[r2SCAN+rVV10] S2Se4TiZr2 (P3m1) (remark: doubtful: the gap is so narrow that the bands may be inverted): electron band mass = 0.87 m₀
[MACE-MPA-0 (machine-learned potential)] SrTiSb (I4/mmm): C44 = 29.51 GPa, Poisson's ratio (Hill) = 0.226, longitudinal sound speed in the polycrystalline material = 3.800 km s⁻¹, isotropic aggregate V_S = 2.262 km s⁻¹, elastic-constant Debye temperature T_D = 246.6 K
[LDA] Ca2InNi2 (Immm): softest optical mode frequency at q = 0 (negative if unstable) = 102.7 1/cm
[r2SCAN] IrRu7 (P-6m2): volume = 13.6 Å^3/atom
[r2SCAN+SOC] Ba2S4Sn (P2_1/m): volume = 30.1 Å^3/atom [measured: Ba2S4Sn (Pna21): volume 29.54 Å³/atom (diffraction)]
[PET-MAD-S 1.6 (machine-learned potential)] Mo2NbPt (Ama2) (remark: without LO-TO splitting): highest optical phonon frequency at Γ = 252 1/cm
[PET-OMat-S (machine-learned potential)] CoNi3Pd2Pt2 (C2/m): volume = 13.3 Å^3/atom
[PBEsol] Cd3Mg2S5 (R3m), under biaxial strain of -0.75% in the (0001) plane: volume = 23.6 Å^3/atom
[r2SCAN] CSi5 (P3m1): volume = 16.8 Å^3/atom
[HSE06] Al4Ni3Pt (Cmmm): density of electronic states g(E) within roughly 0.2 eV on either side of the Fermi level = 0.281 states/eV per atom, Hill-averaged shear modulus G_H = 50.40 GPa, Hill Young's modulus E_H = 138.1 GPa, Poisson's ratio (Hill) = 0.370, longitudinal sound speed in the polycrystalline material = 5.527 km s⁻¹, isotropic aggregate V_S = 2.510 km s⁻¹
[HSE06] AlCaPdSi2 (I-4m2): volume = 17.6 Å^3/atom
[PBEsol] thortveitite-type calcium pyroarsenate: volume = 14.3 Å^3/atom
[SCAN+rVV10] TiRuPtCu (Pmmm): volume = 13.5 Å^3/atom
[HSE06] Pb2IrRhN2 (Pmmm): density of electronic states g(E) within roughly 0.2 eV on either side of the Fermi level = 0.302 states/eV per atom
[PET-MAD-S 1.6 (machine-learned potential)] Ge3SiSn4 (Cm): maximum phonon frequency at Γ (simulation cell) = 352.8 1/cm, alloy formation enthalpy from the P-6m2 parent compounds SnGe and SnSi = 2.882 meV/atom
[LAK] Al4ScTi (F-43m): calculated energy gap = 0.00 eV
[r2SCAN] CdHg2In3Sb3Se3 (Cm): E_form = -0.34 eV/atom
[PBEsol] Ge2Sn3 (R3m): Hill-averaged shear modulus G_H = 25.36 GPa, Hill Young's modulus E_H = 64.94 GPa, C11 = 84.87 GPa, C12 = 34.44 GPa, C13 = 28.08 GPa, C33 = 92.06 GPa
[r2SCAN+rVV10+SOC] NaLiZnPbSe4 (Pc): hole effective mass (harmonic mean over directions) = 0.458 m₀
[r2SCAN] As2MgS6 (C2/m) (remark: doubtful: it relaxed to a cell whose proportions differ from the given one's by over 8%; without LO-TO splitting): highest optical phonon frequency at Γ = 446 1/cm
[HSE06] MgIn2Se4 (I422): calculated direct band gap = 0.696 eV
[HSE06] CsRbAg2BrCl3 (Cm): average of the 4 shortest interatomic distances from the Ag site = 2.646 Å
[MACE-MPA-0 (machine-learned potential)] CaMnS2O8 (C2/m): Hill-averaged shear modulus G_H = 30.78 GPa, Hill Young's modulus E_H = 78.21 GPa, Poisson's ratio (Hill) = 0.270, longitudinal sound speed in the polycrystalline material = 5.798 km s⁻¹, isotropic aggregate V_S = 3.252 km s⁻¹, elastic-constant Debye temperature T_D = 450.9 K
[PET-OMAD-S (machine-learned potential)] AgGa4InS4Se4 (P-42m), shear strain of +0.75% between the [110] and [001] directions (remark: without LO-TO splitting): highest optical phonon frequency at Γ = 328 1/cm